Computed values

- C4H3F2N (space group Pbca), at 3 GPa: DFT-LDA volume per atom 8 Å3/atom; vs lab value: C4H3F2N (Pbca) at ambient pressure: volume 10.40 Å³/atom (120 K, diffraction)
- full-Heusler FeCo2Ge, -1% equibiaxial strain in (110): PBEsol+DMFT long-time d-shell moment in the paramagnet (maximum over sites) 2.550 μB, largest instantaneous d-shell moment m_inst 2.743 μB